Simulation summary

| formula | space group | case | theory | remark | V/N [Å³ per atom] | expt. |
|---|---|---|---|---|---|---|
| Mo3ReS5Se3 | P3m1 | +1.2% uniaxial strain along [11-20] | GFN1-xTB (tight binding) | doubtful: it relaxed to a cell whose proportions differ from the given one's by over 8% | 18.6 | - |
| SnSc2Te4 | R-3m | - | rVV10 | - | 31.7 | - |
| TiNb₂CN₂ | I4mm | under uniaxial strain of -0.8% in the [001] direction | PET-OMat-S (machine-learned potential) | - | 10.7 | - |
| PdNiIn₃ | P3m1 | - | DFT (PBE) | - | 19.7 | - |
| C40 TaSi2 | P6422 | -1.5% uniaxial strain along [1-100] | PET-OMAD-S (machine-learned potential) | - | 14.2 | unstrained TaSi2 (P6422): volume 14.47 Å³/atom (diffraction) |
| Al2AsSb | P-4m2 | - | DFT (PBEsol) | - | 25.9 | - |
| aluminum niobate | P2₁/c | - | DFT (PBEsol) | - | 9.4 | - |
| MnNbAs2 | P-3m1 | +2% biaxial strain in the (0001) plane | DFT (PBE) | doubtful: it relaxed to a cell whose proportions differ from the given one's by over 8% | 18.0 | - |
| Cu₁₂AlZnBi₂ | P6̄m2 | under uniaxial strain of -0.8% in the [112̄0] direction | DFT (PBEsol) | - | 13.7 | - |
| cobalt disilicide | P6/mmm | - | DFT (PBE) | - | 12.6 | CoSi2 (Fm-3m): volume 12.87 Å³/atom (diffraction) |
| AgBaBi | P6̄m2 | - | PET-MAD-S 1.6 (machine-learned potential) | - | 33.7 | AgBaBi (P63/mmc): volume 32.39 Å³/atom (diffraction) |
| alpha-silicon nitride | - | (0001) in-plane biaxial strain of -1.6% | MACE-MPA-0 (machine-learned potential) | - | 10.4 | unstrained Si3N4 (P31c): volume 10.49 Å³/atom (diffraction) |